{"compound": "orthorhombic ordered AlP0.75As0.25", "space_group": "Pmm2, #25", "method": "sX-LDA", "calculated minimum direct band gap [eV]": 1.763}
{"compound": "hexagonal Pd2Si3", "space_group": "P6_3/mmc, #194", "system": "-1.2% uniaxial strain along [0001]", "method": "GGA-PBEsol", "density of states within about 0.2 eV of the Fermi energy [states/eV per atom]": 0.271, "strain energy [meV atom⁻¹]": 1.495, "σ_uniaxial (tensile > 0) [GPa]": -2.604}
{"compound": "orthorhombic CsPbBr3", "space_group": "Pnma", "system": "+1.6% uniaxial strain along [001], other dimensions held", "method": "r²SCAN", "remark": "without LO-TO splitting", "top zone-centre optical mode [cm⁻¹]": 146}
{"compound": "hexagonal CaCuGe", "space_group": "P-6m2, #187", "method": "r²SCAN", "crystallographic density Dx [g/cm³]": 4.980, "average nearest-neighbor distance ⟨dNN⟩ [angstrom]": 2.685, "lattice parameter a [angstrom]": 4.302, "unit-cell edge length c [angstrom]": 3.666, "average Ca-site bond length (12 nearest neighbors) [angstrom]": 3.087}
{"compound": "orthorhombic Y2RuSi", "space_group": "Amm2, #38", "method": "r²SCAN", "V/N [Å3/atom]": 21.9}
{"compound": "tetragonal LaInTe", "space_group": "P4/nmm, #129", "method": "GGA-PBEsol", "bulk modulus B [GPa]": 53}
{"compound": "rhombohedral BaNiCu2", "space_group": "R3m, #160", "method": "PET-OMat-S (machine-learned potential)", "isotropic shear modulus μ (Hill approximation) [GPa]": 21.72, "Young's modulus E in the Hill approximation [GPa]": 57.51, "second-order elastic constant C11 [GPa]": 121.2, "second-order elastic constant C12 [GPa]": 51.03, "second-order elastic constant C13 [GPa]": 21.66, "second-order elastic constant C33 [GPa]": 79.87}
{"compound": "Ag2ZnGeS3Te", "space_group": "Cm", "method": "GGA-PBEsol", "formation energy [eV per atom]": -0.29}
{"compound": "orthorhombic Cu2HgPbS2Se2", "space_group": "Fmm2, #42", "method": "LAK", "calculated band gap [eV]": 0.00}
{"compound": "Al5P3NSb", "space_group": "R3m", "method": "HSE", "calculated band gap [eV]": 0.00}
{"compound": "rock-salt InN", "expt.": "InN (P63mc): volume = 15.39 Å³/atom (diffraction)", "method": "HISS", "V/N [Å3/atom]": 12.2}
{"compound": "wurtzite BeSe", "method": "PET-MAD-S 1.6+D3(BJ) (machine-learned potential)", "lattice thermal conductivity at 300 K, averaged over x, y and z [W m-1 K-1]": 82.63, "lattice thermal conductivity perpendicular to the c axis at 300 K [W m-1 K-1]": 83.16, "κph ∥ c at 300 K [W m-1 K-1]": 81.58, "direction-averaged lattice contribution to the thermal conductivity at 300 K with every element isotopically pure [W m-1 K-1]": 181.2}
{"compound": "monoclinic CoSn", "space_group": "P2_1/m, #11", "expt.": "CoSn (P6/mmm): formation enthalpy = -7 kcal/mol (298 K)", "method": "HSE", "formation energy [eV per atom]": 0.44}
{"compound": "tetragonal RuSn2", "space_group": "I4/mcm, #140", "system": "+2% biaxial strain in the (110) plane, other dimensions held", "method": "r²SCAN", "lowest q = 0 optical phonon frequency ν_opt (minus sign if imaginary) [cm⁻¹]": 69.26}
{"compound": "rhombohedral YMn2Hg", "space_group": "R3m, #160", "method": "AM05", "remark": "doubtful: a missing or small moment may come from starting with too little spin, or none", "density of states within about 0.2 eV of the Fermi energy [states/eV per atom]": 1.107, "⟨vF⟩ [10⁵ m/s]": 1.885, "maximum atom-resolved spin moment [μ_B]": 0.000}
{"compound": "hexagonal ZrAuAl", "space_group": "P6_3/mmc, #194", "method": "BEEF-vdW", "second-order elastic constant C33 [GPa]": 118.1, "second-order elastic constant C44 [GPa]": 50.95, "isotropic Poisson ratio (VRH)": 0.320, "polycrystalline P-wave velocity [km s⁻¹]": 4.427, "transverse wave speed cT in a polycrystalline solid [km s⁻¹]": 2.278, "Debye temperature (elastic) [K]": 286.2}
{"compound": "tetragonal CsCo2P2", "space_group": "I4/mmm, #139", "method": "r²SCAN", "V/N [Å3/atom]": 19.7}
{"compound": "ThCr2Si2-type LaNi2As2", "system": "-1.5% biaxial strain in the (001) plane", "method": "GGA-PBEsol", "lowest q = 0 optical phonon frequency ν_opt (minus sign if imaginary) [cm⁻¹]": 31.65}
{"compound": "orthorhombic CoPS", "space_group": "Pmn2_1, #31", "method": "r²SCAN", "me* [m₀]": 0.75}
{"compound": "rhombohedral Sr2AgO2Cl", "space_group": "R-3m, #166", "method": "PET-MAD-S 1.6 (machine-learned potential)", "isotropic shear modulus μ (Hill approximation) [GPa]": 19.20, "Young's modulus E in the Hill approximation [GPa]": 51.58, "second-order elastic constant C11 [GPa]": 85.64, "second-order elastic constant C12 [GPa]": 42.99, "second-order elastic constant C13 [GPa]": 37.22, "second-order elastic constant C33 [GPa]": 88.27}
{"compound": "Bi2Te3", "space_group": "R-3c", "method": "r2SCAN+D4", "lowest q = 0 optical phonon frequency ν_opt (minus sign if imaginary) [cm⁻¹]": 12.98}
{"compound": "trigonal CsIrSe2", "space_group": "P-3m1, #164", "system": "on the lattice of CsIrS2", "method": "r2SCAN+D3(BJ)-ATM", "static dielectric constant": 11.1}
{"compound": "Lu2CS", "space_group": "P63/mmc", "method": "mBEEF", "calculated minimum direct band gap [eV]": 0.641}
{"compound": "tetragonal Li8Al", "space_group": "I4/mmm, #139", "system": "on the lattice of Ag8Al", "method": "HSE03", "calculated band gap [eV]": 0.00}